Electron mobility at 300 K: theory against experiment

zinc-blende AlAs (F-43m)
- calculated, PBEsol on HSE06 bands with spin–orbit coupling: 460.9 cm²/(V s)
- expt.: 280 cm²/(V s) (300 K, weak doping limit)
- expt.: 180 cm²/(V s) (cubic, 300 K)
- expt.: 294 cm²/(V s) (zincblende, 300 K, drift mobility)

zinc-blende ZnTe
- calculated, PBEsol on HSE06 bands with spin–orbit coupling: 1419 cm²/(V s)
- expt.: 340 cm²/(V s) (zincblende, 300 K)
- expt.: 330 cm²/(V s) (300 K, highest reported)
- expt.: 350 cm²/(V s) (zincblende, 298 K)

diamond cubic Si (Fd-3m)
- calculated, PBEsol on HSE06 bands with spin–orbit coupling: 1478 cm²/(V s)
- expt.: 1350 cm²/(V s) (298 K, undoped)
- expt.: 1430 cm²/(V s) (diamond, 300 K)

cubic BaSnO3 (Pm-3m)
- calculated, AMSET (r²SCAN's bands fitted to HSE06's, with spin-orbit coupling): 180 cm²/(V s)
- expt.: 150 cm²/(V s)
- expt.: 180 cm²/(V s) (3e+18 carriers per cm³, 300 K, Hall mobility)